DFT results

Ti2RhNiAg2Al2 [F222] by DFT-r2SCAN => computed bandgap energy 0.00 eV
Zr6InBi [Pm-3] by AM05 (remark: doubtful: it includes the strain energy of another functional's geometry) => formation energy from the elements -0.26 eV per atom
Na2TlBr3 [Immm] by PET-OMat-S (machine-learned potential) => formation energy from the elements -1.44 eV per atom
ordered Ta1.5Nb0.5O5 [P1], +3% uniaxial strain along [100] by mTASK => computed E_g (direct) 4.215 eV
CrW3C2N2 [P-6m2] by DFT-r2SCAN => crystal density 13.81 g/cm3, average distance from each atom to its closest neighbor 2.141 angstrom, lattice parameter along the a axis 2.857 angstrom, lattice constant c 11.15 angstrom, ⟨d⟩ from the W site to its 6 NNs 2.189 angstrom
Au3Cd [I4/mmm], -1% uniaxial strain along [110] by DFT (LDA) => D(E) averaged from about 0.2 eV below to about 0.2 eV above E_F 0.298 states/eV per atom, average electron speed at the Fermi level 12.72 10⁵ m/s, energy relative to the unstrained structure 0.759 meV atom⁻¹, σ (uniaxial, tension positive) -1.469 GPa
ordered Zr0.75Ti0.25S2 [R-3m], at 4 GPa by DFT-PBEsol => computed bandgap energy 0.00 eV
In5AlSb6 [Pm] by DFT-PBEsol => volume per atom 33.7 Å³ per atom
K2TlPO4 [Imm2], +1.5% biaxial strain in the (001) plane by DFT-r2SCAN (remark: doubtful) => electron effective mass m* 0.98 mₑ
Fe3Pt4Si [I4/mmm] by DFT-r2SCAN => magnetic moment 1.30 μB/atom
ScFeC2 [P4/nmm] by PET-OMat-S (machine-learned potential) => volume per atom 10.2 Å³ per atom
AgBiS2 [P4mm] by PBEsol+D3 => formation energy from the elements -0.26 eV per atom; vs experiment: AgBiS2 (phase not stated): formation enthalpy = -118.6 kJ/mol (298 K, EMF)
Hf2SnS2Se4 [P3m1], at 3 GPa by OFR2 => computed bandgap energy 0.40 eV
ilmenite-type MgGeO3, +1% uniaxial strain along [0001] by PET-OMAD-S (machine-learned potential) => volume per atom 9.9 Å³ per atom; vs experiment: unstrained MgGeO3 (R-3): volume = 9.67 Å³/atom (diffraction)
AuInSe2 [R-3m] by DFT (LDA) => formation energy from the elements -0.21 eV per atom
LuZnPTe [R-3m] by rev-vdW-DF2 => volume per atom 24.2 Å³ per atom
ordered Ga0.8Al0.2P [I-4m2], at 1.5 GPa by DFT-HSE06 (remark: doubtful) => refractive index n (λ = 193 nm) 2.103
MgLa2SiSe6 [R-3] by DFT-r2SCAN => harmonic mean of the directional hole effective masses 0.456 mₑ
Ru6CoNi3 [P4mm] by SevenNet-l3i5 (machine-learned potential) => lowest optical-branch frequency at the BZ center (negative for an imaginary mode) 48.22 1/cm
BaCuAsF [P4/nmm] by DFT-PBEsol => bulk elastic modulus 64 GPa
CsCl-type PdAl, +1.6% biaxial strain in the (001) plane, other dimensions held by optB88-vdW => D(E) averaged from about 0.2 eV below to about 0.2 eV above E_F 0.329 states/eV per atom, average electron speed at the Fermi level 10.40 10⁵ m/s, energy relative to the unstrained structure 6.657 meV atom⁻¹, average in-plane stress (tensile positive) 4.466 GPa
Cr3WTi2C6 [C2/m], -4.5% uniaxial strain along [010] by BEEF-vdW (remark: doubtful) => volume per atom 9.3 Å³ per atom
Ag2Ni2TeO6 [C2/m] by PBEsol+SOC => magnetic moment 0.36 μB/atom
Sn2NbSe2Te4 [P3m1] by DFT (LDA) => computed bandgap energy 0.00 eV
Li2EuGeS4 [I-42m], +1.5% biaxial strain in the (100) plane, other dimensions held by M05-2X => maximum site-projected spin moment 6.874 μB
CoPt2Ni9 [P4/mmm], +1.6% uniaxial strain along [100] by TM => magnetic moment 0.71 μB/atom
YbI2 [Pnma] by DFT-r2SCAN => volume per atom 38.5 Å³ per atom
V4SeS3Te4 [Cm] by rev-vdW-DF2 => magnetic moment 0.17 μB/atom
MnFe2Ni [P4/mmm] by DFT-PBEsol (remark: doubtful) => formation energy from the elements -0.01 eV per atom
Li2CaPH [Cmcm] by evGW0@r²SCAN => computed bandgap energy 2.60 eV
MgCdZn2O4 [Pm], +2% biaxial strain in the (010) plane by MACE-MPA-0 (machine-learned potential) => energy relative to the unstrained structure 5.408 meV atom⁻¹, average in-plane stress (tensile positive) 3.302 GPa
GaAl4N2P3 [R3m] by DFT-r2SCAN => lattice parameter along the a axis 3.576 angstrom, lattice constant c 44.18 angstrom, crystal density 3.040 g/cm3, average distance from each atom to its closest neighbor 2.101 angstrom, shortest center-to-vertex distance in the N coordination polyhedron 1.866 angstrom, largest N–ligand distance in the first coordination shell 2.130 angstrom